Simulation summary

According to rev-vdW-DF2, WMoS2Se2 [Pm] (-1.5% biaxial strain in the (001) plane) has a theoretical VBM–CBM gap of 0.89 eV. Experiment gives WMoS2Se2 (alloy, P63/mmc) an optical gap of 1.74 eV (nanostructure, UV-Vis absorbance). According to HSE06@PBE, LiAsF6 [R-3] (on the lattice of LiPF6) has a theoretical VBM–CBM gap of 7.95 eV. According to HSE06@PBE, Hf2PbBaO6 [P4/mmm] has a theoretical VBM–CBM gap of 4.77 eV. At the SCAN level, Ga2In2N3As [Pm] (+1.5% uniaxial strain along [100]) shows a theoretical VBM–CBM gap of 0.00 eV. According to B3LYP, Cd3SeTe2 [I-4m2] has a theoretical VBM–CBM gap of 1.68 eV. According to r2SCAN+D3(BJ), ordered InP0.2As0.8 [R3m] has a theoretical VBM–CBM gap of 0.22 eV. According to HSE06@PBE, ordered Mg0.5Zn0.5Al2O4 [F-43m] (at 20 GPa) has a theoretical VBM–CBM gap of 6.99 eV. According to PBE+D3(BJ), sylvanite AgAuTe4 (-4.5% biaxial strain in the (100) plane, other dimensions held) has a theoretical VBM–CBM gap of 0.00 eV. In the lab, unstrained AgAuTe4 (P2/c) shows a band gap of 0 eV (metallic, no gap). According to PBE+D3, In3AlSb4 [Pmm2] has a theoretical VBM–CBM gap of 0.00 eV. At the WC level, Hf2ScKO6 [Amm2] shows a theoretical VBM–CBM gap of 3.41 eV. At the GW (G₀W₀@PBE) level, B2NP [P3m1] (+1% uniaxial strain along [1-100]) shows a theoretical VBM–CBM gap of 1.08 eV. At the RPBE level, PbMgSeTe [P3m1] shows a theoretical VBM–CBM gap of 1.03 eV. At the r2SCAN meta-GGA level, ordered LiCl0.75Br0.25 [Cmmm] (-1% uniaxial strain along [100]) shows a theoretical VBM–CBM gap of 6.38 eV. At the HSE06@PBE level, Cs2RbTaO8 [I-42m] shows a theoretical VBM–CBM gap of 5.90 eV. At the optB88-vdW level, WNbS2Se2 [P-6m2] (+2% biaxial strain in the (0001) plane, other dimensions held) shows a theoretical VBM–CBM gap of 0.00 eV. According to HSE06 hybrid DFT, Sc4C3 [R-3m] (remark: doubtful: the step to a band edge, which was taken from another method's bands, may not hold here) has a theoretical VBM–CBM gap of 0.86 eV. At the GW (G₀W₀@PBE) level, rhombohedral MoS2 (at 2 GPa) shows a theoretical VBM–CBM gap of 1.04 eV. According to r2SCAN meta-GGA, MgGe2O5 [P-1] has a theoretical VBM–CBM gap of 3.40 eV. According to PBE0, BaCO3 [R32] has a theoretical VBM–CBM gap of 6.90 eV. According to LAK, TiMo [R-3m] has a theoretical VBM–CBM gap of 0.00 eV. At the HSE06 hybrid DFT level, ordered MoS1.5Te0.5 [P3m1] (+1% uniaxial strain along [11-20]) shows a theoretical VBM–CBM gap of 0.48 eV. According to GGA-PBE, ordered MgSe0.25Te0.75 [P3m1] (+1% biaxial strain in the (0001) plane, other dimensions held) has a theoretical VBM–CBM gap of 1.92 eV. According to GW (G₀W₀@PBE), h-BN [P63/mmc] has a theoretical VBM–CBM gap of 4.93 eV. Experimentally, it has an optical gap of 5.96 eV (deep-UV photoluminescence). At the GGA-PBE level, Co7Mo3Nb3 [R3m] (+2% uniaxial strain along [0001], other dimensions held) shows a theoretical VBM–CBM gap of 0.00 eV.